Benchmark for wulfenite (PbMoO4) (I41/a)

C66
- calculated, PBE+U: 32.4 GPa
- calculated, PBE0: 34.2 GPa
- calculated, BLYP: 27.7 GPa
- calculated, B3LYP: 30.2 GPa
- calculated, LAK: 37.6 GPa
- calculated, r²SCAN+rVV10: 43.9 GPa
- calculated, revTPSS: 38 GPa
- calculated, rev-vdW-DF2: 39.8 GPa
- calculated, vdW-DF-cx: 41.5 GPa
- calculated, LDA: 47.1 GPa
- calculated, PBEsol: 40.2 GPa
- calculated, PBE: 31.9 GPa
- calculated, HSE06: 33.6 GPa
- calculated, r2SCAN: 39.6 GPa
- measured: 33.7 GPa (wulfenite, 298 K)
- measured: 35.4 GPa (experiment of Gabrielyan 1975)

Bulk modulus
- calculated, B3LYP: 66.3 GPa
- calculated, rev-vdW-DF2: 72.2 GPa
- calculated, PBE0: 71 GPa
- calculated, vdW-DF-cx: 73.7 GPa
- calculated, BEEF-vdW: 60.2 GPa
- calculated, r²SCAN+U: 76 GPa
- calculated, PBEsol: 74.71 GPa
- calculated, LDA: 83.4 GPa
- calculated, HSE06: 70 GPa
- calculated, PET-OMat-S (machine-learned potential): 66.11 GPa
- calculated, PET-OMAD-S (machine-learned potential): 69.91 GPa
- calculated, PBE: 65.1 GPa
- calculated, PET-OMAD, Reuss's bound at 300 K, on a structure that the potential relaxed and DFT didn't: 63.8 GPa
- calculated, r2SCAN: 76 GPa
- measured: 70.8 GPa (wulfenite, single crystal, 298 K, adiabatic)
- measured: 64 GPa (scheelite type, high-pressure unit-cell compression)

Transverse speed of sound
- calculated, r2SCAN: 1.96 km/s
- calculated, PET-OMat-S (machine-learned potential): 1.868 km/s
- calculated, PET-OMAD-S (machine-learned potential): 1.889 km/s
- calculated, PBEsol: 1.959 km/s
- measured: 1.876 km/s (298 K, Hill average from single-crystal elastic constants, ultrasonic pulse)
- measured: 1.899 km/s (298 K, Hill average from single-crystal elastic constants, ultrasonic pulse)